Simulation summary

Crystal	Symmetry	System	Method	Remark	Result	expt.
Co2Pd	Immm	-3% equibiaxial strain in (001)	PBEsol	doubtful	elastic strain energy 25.91 meV per atom	-
CuZr	Pm-3m	-	PBEsol	-	V/N 16.8 Å³/atom	-
Nb2MoVS8	Pm	-	PBEsol	-	average nearest-neighbor distance at the 3-coordinate S site 2.392 Å	-
Ca2TaO4	Cmce	-	LDA	-	near-Fermi-level density of states (DOS, window half-width ≈ 0.4 eV) 0.334 states/eV per atom	-
In2Te3	Cc	-	PET-MAD-S 1.6 (machine-learned potential)	-	V/N 37.1 Å³/atom	In2Te3 (F-43m): volume = 35.18 Å³/atom (diffraction)
VS2	-	sheet, +3% uniaxial strain in its plane, at right angles to a shortest lattice vector, other dimensions held	LDA	-	near-Fermi-level density of states (DOS, window half-width ≈ 0.2 eV) 0.638 states/eV per atom; spin polarisation near the Fermi level -23.74 %; highest spin moment of any atom 0.767 μB	-
Mg2SnSiO6	R3	-	rigid-ion Morse (force field)	-	V/N 10.3 Å³/atom	-
MgSnO3	R32	-	PBE0@PBE	-	calculated electronic band gap 4.68 eV	MgSnO3 (phase not stated): optical gap = 3.38 eV (film, direct allowed, spray-deposited from 1:1 Mg:Sn solution, annealed at 500 C, Tauc plot)